First-principles data

[B3LYP] Sc2GaAlN4 (P3m1), -3% biaxial strain in the (0001) plane: calculated lowest direct band-gap energy E_dir = 4.701 eV
[HSE06@PBE] AlInAs2 (P3m1, No. 156), +1.2% [0001] uniaxial strain: calculated lowest direct band-gap energy E_dir = 1.062 eV
[rVV10] InScY2N4 (R3m, No. 160): calculated lowest direct band-gap energy E_dir = 1.495 eV
[PBE+D3(BJ)] AlB2N2P (P-6m2, No. 187), at 1 GPa (remark: doubtful: the gap is so narrow that the bands may be crossed or inverted): calculated lowest direct band-gap energy E_dir = 0.076 eV
[PBE] Ti2PbCaO5Se (Amm2, No. 38): calculated lowest direct band-gap energy E_dir = 1.172 eV
[r²SCAN] Au2In2O3S3 (C2, No. 5): calculated lowest direct band-gap energy E_dir = 1.227 eV
[HSE06@PBE] SnSi3Ge4 (P-43m, No. 215): calculated lowest direct band-gap energy E_dir = 0.743 eV
[r²SCAN] CsGeBrI2 (P4/mmm, No. 123): calculated lowest direct band-gap energy E_dir = 0.556 eV
[PBEsol] Al4SbAs3 (P-43m, No. 215), under biaxial strain of +0.75% in the (001) plane: calculated lowest direct band-gap energy E_dir = 0.617 eV
[HSE06@PBE] Cd2CaP2 (P-3m1, No. 164), in the CaCd2As2 lattice: calculated lowest direct band-gap energy E_dir = 1.095 eV; vs measured: unstrained Cd2CaP2 (P-3m1): band gap 1.58 eV (powder, photoluminescence)
[B3PW91] AlInPSb (P-4m2, No. 115), -1% [100] uniaxial strain: calculated lowest direct band-gap energy E_dir = 1.222 eV
[PBEsol] CdCs2Se2O6 (R-3m, No. 166): calculated lowest direct band-gap energy E_dir = 3.864 eV
[r²SCAN] Nb4Ta2S15 (Cm, No. 8): calculated lowest direct band-gap energy E_dir = 0.707 eV
[HSE06] GeBiSbTe4, atomically thin sheet: calculated lowest direct band-gap energy E_dir = 0.890 eV
[PBE+D3(BJ)] alpha-MgCl2, at 2 GPa: calculated lowest direct band-gap energy E_dir = 5.654 eV; vs measured: MgCl2 (R-3m) at ambient pressure: band gap 9.2 eV
[HSE06@PBE] SnGeO2 (P4mm): calculated lowest direct band-gap energy E_dir = 2.608 eV